Calculated properties

Calculations on monoclinic Ga2S3 (space group Cc) (+2.4% biaxial strain in the (001) plane, other dimensions held) with DFT (r2SCAN) (remark: without LO-TO splitting) yield a highest Γ-point phonon frequency of 400 cm^-1. Experimentally, unstrained Ga2S3 (Cc) has a highest zone-centre phonon of 407 cm⁻¹ (powder, Raman scattering).
With r²SCAN+rVV10, we obtain for Ir2CuZn (space group P4mm, #99) a Debye temperature from elastic constants of 351.6 K.
Calculations on Mg3ZnS4 (space group R-3m, #166) (cell parameters taken from Mg3ZnSe4) with DFT (r2SCAN) yield a minimum optical phonon frequency ω_min at the Γ point (imaginary modes negative) of -81.83 cm^-1.
Calculations on Cd5Se3Te2 (space group R3m) with mBEEF yield an enthalpy of formation of -0.62 eV/atom.
Calculations on Zn6S5Se (space group C2/m, #12) with DFT-PBEsol yield an enthalpy of formation of -0.53 eV/atom.
Calculations on chalcopyrite copper gallium disulfide with B1WC yield a calculated bandgap energy of 2.00 eV. In experiments on it, the band gap is 2.46 eV (single crystal, 110 K, direct, A transition, E parallel c, stoichiometric yellow crystal, reflection).
With EAM (force field), we obtain for TiCu2 (space group Fd-3m, #227) a bulk modulus B of 127 GPa.
Calculations on ScAuAg (space group I4mm, #107) with PET-OMat-S (machine-learned potential) yield a Hill shear modulus of 42.63 GPa, an E_VRH of 112.1 GPa, an elastic stiffness constant C11 of 124.3 GPa, an elastic stiffness constant C12 of 93.13 GPa, an elastic stiffness constant C13 of 72.95 GPa and an elastic stiffness constant C33 of 185.0 GPa.
Calculations on TiNiSi4 (space group P4/mmm, #123) (+0.8% (100) biaxial strain) with DFT (r2SCAN) yield a lattice constant c of 6.959 Å, a density ρ of 4.116 g/cm³, an average distance from each atom to its closest neighbor of 2.398 Å, a shortest bond length from Ni to its first coordination sphere of 2.348 Å, a distance from nickel to the furthest atom in its first coordination sphere of 2.354 Å and a strain perpendicular to the (100) plane of -0.532 %.
With MACE-MPA-0 (machine-learned potential), we obtain for HgSc4As4S (space group R3m, #160) an average volume per atom of 28.9 Å3/atom.
Calculations on Ba2SrPbTe3S (space group Pm) with DFT-PBEsol yield an average high-frequency dielectric constant of 7.565 and a directionally averaged long-wavelength refractive index of 2.751.
Calculations on CoIrAg (space group I4mm, #107) with TPSS yield a calculated bandgap energy of 0.00 eV.
Calculations on Hf2Nb2N3 (space group Imm2, #44) with DFT (r2SCAN) yield a N(E) within ~0.2 eV of EF of 0.388 states/eV per atom.
Calculations on GeAsSe (space group Pnna, #52) (-1.5% (001) biaxial strain) with DD-PBE0 yield a calculated bandgap energy of 2.27 eV.
Calculations on H6O2ICl (space group R3m, #160) with DFT (LDA) (remark: doubtful: it relaxed to a cell whose proportions differ from the given one's by over 8%) yield a minimum optical phonon frequency ω_min at the Γ point (imaginary modes negative) of 72.56 cm^-1.
Calculations on CaSc2TiO6 (space group R-3, #148) (cell parameters taken from CaSc2HfO6) with DFT (r2SCAN) yield a static k value of 32.8.
Calculations on MgHfSe3 (space group R-3) with DFT (r2SCAN) yield a static k value of 23.1.
With PET-OMat-S (machine-learned potential), we obtain for LiFeF6 (space group R-3, #148) a minimum optical phonon frequency ω_min at the Γ point (imaginary modes negative) of 93.82 cm^-1.
Calculations on HfTi2Cr (space group Immm) with DFT (r2SCAN) yield a minimum optical phonon frequency ω_min at the Γ point (imaginary modes negative) of 75.48 cm^-1.
With DFT-PBEsol, we obtain for Ti4SnPN2 (space group P-6m2) a phonon-limited basal-plane resistivity at room temperature of 19.81 μΩ-cm, a 300 K lattice-scattering resistivity along c of 68.94 μΩ-cm, an electron-phonon coupling constant λ of 0.356 and an electronic mean free path at room temperature of 6.079 nm.
With DFT-PBEsol, we obtain for Cd5S3Se2 (space group I-4m2) (+2% uniaxial strain along [001]) a ΔE vs. the undeformed cell of 0.876 meV/atom and a stress along the uniaxial loading direction (positive for tension) of 0.556 GPa.
With AM05, we obtain for AgC2N3 (space group Pnma) a calculated direct band gap of 3.712 eV.
With DFT-PBEsol, we obtain for Mg3CdCu2 (space group P4/mmm, #123) a calculated bandgap energy of 0.00 eV.
With DFT (r2SCAN), we obtain for Pt2Ni3 (space group R-3m) an average volume per atom of 12.9 Å3/atom.